| Crystal | Space group | Case | experiment | Method | Remark | Result |
|---|---|---|---|---|---|---|
| hcp Ni | P63/mmc | +4.5% shear strain between [1-100] and [11-20] | unstrained Ni (fcc, Fm-3m): ordered moment = 0.6 μB (for Ni, 0 K, neutron diffraction) | r2SCAN | - | DOS within ~0.2 eV of EF 1.519 states/eV per atom; average band velocity magnitude at EF 2.552 10⁵ m/s; spin polarisation near the Fermi level -81.05 %; largest atomic spin magnetic moment 0.737 Bohr magnetons; energy relative to the unstrained structure 7.990 meV atom⁻¹; shear stress component 5.386 GPa |
| Pd4Pt4Ag | #139 | - | - | HSE06 | - | cell volume per atom 15.2 Å3/atom |
| Nb2CSeTe | #8 | - | - | HSE03 | - | DOS within ~0.4 eV of EF 0.197 states/eV per atom |
| Cd3Pt4Cu | #139 | - | - | PBEsol | - | enthalpy of formation -0.26 eV/atom |
| Sc6P3TeSe2 | #12 | in the unit cell of Sc6As3TeSe2 | - | r2SCAN | - | DOS within ~0.4 eV of EF 0.435 states/eV per atom |
| TlYS2 | #160 | - | - | OFR2 | - | cell volume per atom 25.4 Å3/atom |
| ordered Mg0.5Hg0.5Se | #12 | - | - | HSE06 | - | theoretical band gap Eg 1.76 eV |
| Sn2Pt2S4Te3Se | #8 | - | - | r2SCAN+rVV10 | doubtful: it includes the strain energy of another functional's geometry | mixing enthalpy with respect to P2/m SnPtS2Te2 and P2/m SnPtS2Se2 2.724 meV atom⁻¹ |
| NiAs-type SnCu | #194 | (10-10) biaxial strain, ε = +1.2% | unstrained SnCu (P63/mmc): volume = 19.33 Å³/atom (diffraction) | TM | - | cell volume per atom 18.3 Å3/atom |
| TaMoB2 | #5 | - | - | HSE06 | - | DOS within ~0.4 eV of EF 0.290 states/eV per atom |
| In2Ga2AlAs2P3 | Cm | - | - | PBEsol | - | cell volume per atom 23.1 Å3/atom |
| PtS | P42/mmc | - | - | PBEsol on HSE06 bands+SOC | - | orientation-averaged electron mobility at 300 K 389.5 cm² V⁻¹ s⁻¹; basal-plane electron mobility at 300 K 266.7 cm² V⁻¹ s⁻¹; c-axis component of the electron mobility tensor at 300 K 635.1 cm² V⁻¹ s⁻¹ |
| ZnSiN2 | #122 | - | - | PBEsol | - | bulk modulus 211 GPa |
| Mg3MoP4 | #31 | uniaxial [100] strain of +0.5% | - | r2SCAN | without LO-TO splitting | maximum zone-center phonon frequency (no LO-TO splitting) 426 cm⁻¹ |
| Au2Ag2Al | #139 | - | - | PBEsol | - | bulk modulus 135 GPa |
| NiAl | #59 | - | NiAl (Pm-3m): density = 5.88 g/cm³ (polycrystal, 99.5% dense, field-sintered) | r2SCAN | - | mass per unit volume 5.995 g cm⁻³; mean nearest-neighbor separation 2.459 angstrom; lattice parameter a 2.854 angstrom; cell length b 12.33 angstrom; length of lattice vector c 4.045 angstrom; minimum pair distance r_min around Ni sites 2.447 angstrom |